Calculated properties

crystal  symmetry  system  method  result  measured
gold(III) chloride  P2$_{1}$/c, monoclinic  -  HSEsol  calculated smallest direct gap 2.645 eV  -
Cd1 Pb3 S2 Se2  R3m, rhombohedral  -0.75% (11$\bar{2}$0) biaxial strain  HSE12s  calculated smallest direct gap 0.957 eV  -
Cu1 Ga1 Se4 Sn1  I$\bar{4}$, tetragonal  +1% (001) biaxial strain  hybrid DFT (HSE06)  calculated smallest direct gap 1.599 eV; energy relative to the unstrained cell 0.565 meV/atom; mean in-plane stress, positive in tension 0.442 GPa  -
Cd1 Hg4 Se2 Te4 Zn1  C2, monoclinic  -  evGW0@r2SCAN  calculated smallest direct gap 2.261 eV  -
C8 Si5 Ti3  P3m1, trigonal  -  sX-LDA  calculated smallest direct gap 1.264 eV  -
Ba2 O5 Sc2  Pbam, orthorhombic  at 8 GPa  DFT (LDA)  calculated smallest direct gap 2.913 eV  -
Cu1 O2 Rb5 Te1  P4/mmm, tetragonal  cell parameters taken from Cs$_{5}$CuO$_{2}$Te  hybrid DFT (HSE06)  calculated smallest direct gap 1.894 eV  -
beta-indium monoselenide  -  [1$\bar{1}$00]–[11$\bar{2}$0] shear strain: +2.4%  GLLB-SC  calculated smallest direct gap 1.165 eV  InSe (P63/mmc): band gap 1.34 eV (as the energy of the lowest free exciton, at 17 K, by optical absorption, on a single crystal)
Mg2 Pb1 Se2 Sn1 Te2  P3m1, trigonal  -2% (0001) biaxial strain  DFT-PBEsol  calculated smallest direct gap 1.452 eV  -
C$_{5}$H$_{8}$Te$_{3}$  C2/c, monoclinic  -  HSE06+D3  calculated smallest direct gap 1.653 eV; hole mass (harmonic mean over directions) 1.544 m_e  -
silicon tetrafluoride  C2/c, monoclinic  -  B3LYP  calculated smallest direct gap 10.43 eV  -
Ge1 Mg2 O6 Ti1  C2/m, monoclinic  cell parameters taken from Mg$_{2}$SnGeO$_{6}$  DFT-PBEsol  calculated smallest direct gap 2.444 eV  -
Ge1 In1 N3 Zn1  Cc, monoclinic  -  DFT (r2SCAN)  calculated smallest direct gap 1.304 eV  -
Cd5 S1 Se5 Zn1  P3m1, trigonal  -  DFT (r2SCAN)  calculated smallest direct gap 1.060 eV  -
C6HF5O  Cc  -2% uniaxial strain along [100]  BEEF-vdW  calculated smallest direct gap 3.004 eV  -
ordered Hg$_{0.5}$Cd$_{0.5}$Se$_{0.5}$Te$_{0.5}$  P$\bar{4}$m2, tetragonal  -  r2SCAN0  calculated smallest direct gap 1.305 eV  -
Ag2 Ge1 Mg1 S2 Se2  Fmm2, orthorhombic  -  HISS+SOC  calculated smallest direct gap 1.842 eV  -
lead metasilicate  Pmmn, orthorhombic  -  r2SCAN+rVV10  calculated smallest direct gap 3.750 eV  -
ordered Hg$_{0.25}$Zn$_{0.75}$S$_{0.5}$Te$_{0.5}$  R3m, rhombohedral  -  r2SCANh  calculated smallest direct gap 0.213 eV  -
Be2 Hg2 Mg1 Te5  R3m, rhombohedral  at 4 GPa  hybrid DFT (HSE06)  calculated smallest direct gap 1.522 eV  -
Bi1 Rh1 Se1  P2$_{1}$3, cubic  +1% (111) biaxial strain  mBJ  calculated smallest direct gap 0.801 eV  -
Al2 B2 N1 P3  P3m1, trigonal  -  hybrid DFT (HSE06)  calculated smallest direct gap 0.497 eV  -
Au1 C2 Na1  P4/mmm, tetragonal  -  PBEsol+D3(BJ)  calculated smallest direct gap 1.329 eV  -
scheelite-type BaMoO4  I41/a  +3% uniaxial strain along [100]  hybrid DFT (HSE06)  calculated smallest direct gap 5.653 eV; hole mass (harmonic mean over directions) 3.190 m_e; energy relative to the unstrained cell 2.473 meV/atom; uniaxial stress, positive in tension 1.664 GPa  BaMoO4 (I41/a): optical gap 4.43 eV (at an unstated temperature, by optical absorption, on a single crystal)